DFT results

We ran mTASK on Ga2Al2N3As (Cmm2) (lattice fixed to that of Ga2Al2N3P) (remark: doubtful: the gap is so narrow that the bands may be crossed or inverted) and found that its computed energy gap is 0.13 eV. When Ga3N2As (P3m1) (+1% biaxial strain in the (10-10) plane) is calculated with mBEEF, the computed energy gap is 0.00 eV. When ordered SrS0.75Se0.25 (P4/mmm) (under 0.5 GPa pressure) is calculated with r2SCAN-L, the computed energy gap is 2.61 eV. We ran PBEsol+D3 on PbZn4Te2Se3 (Cm) and found that its computed energy gap is 1.33 eV. When rocksalt AlN (-0.8% [111] uniaxial strain) is calculated with GLLB-SC, the computed energy gap is 7.76 eV. In the lab, unstrained AlN (P63mc) shows a band gap of 6.0 eV (direct). We ran PBEsol on TiAu2 (I4/mmm) (+1.2% biaxial strain in the (100) plane) and found that its computed energy gap is 0.00 eV. We ran DSH on Ac4N2SeO2 (C2/m) and found that its computed energy gap is 2.30 eV. We ran HSE12 on CaLaSi2 (Amm2) and found that its computed energy gap is 0.00 eV. When ordered CdSe0.6Te0.4 (R3m) (+0.75% [0001] uniaxial strain) is calculated with HSE06, the computed energy gap is 0.95 eV. In the lab, CdSe0.6Te0.4 (hexagonal, P63mc) shows a band gap of 1.55 eV (film, optical absorption). When VW (Fd-3m) is calculated with optB88-vdW, the computed energy gap is 0.00 eV. When CaF2 (P42/mnm) is calculated with RS-DDH, the computed energy gap is 11.88 eV. Experimentally, CaF2 (Fm-3m) has an optical gap of 11.11 eV (single crystal, synchrotron normal-incidence reflectance). When Hf4N2AsTe (P-6m2) (lattice fixed to that of Hf4C2AsTe) is calculated with HSEsol, the computed energy gap is 0.00 eV. We ran HSE06 on Ti3Cu2Zn (P4/mmm) (on the lattice of Sc3Cu2Zn) and found that its computed energy gap is 0.00 eV. We ran optB86b-vdW on Hf3PtZn2 (P-3m1) and found that its computed energy gap is 0.00 eV. When Sr4HfPbO8 (P2/m) (+4.5% shear strain between [001] and [010]) is calculated with GW (G0W0@PBEsol), the computed energy gap is 3.08 eV. We ran PBEsol0 on YScPt2Sb2 (P-4m2) and found that its computed energy gap is 1.61 eV.